Calculations on monoclinic MgZnO2 in C2/m (+2% uniaxial strain along [010]) with PBE0 yield a theoretical direct band gap of 4.478 eV. When MgZnO2 (alloy, P63mc) is measured, the band gap is 4.5 eV (film). With DFT (LDA), we obtain for rhombohedral Cd2SSe in R3m a theoretical direct band gap of 0.533 eV.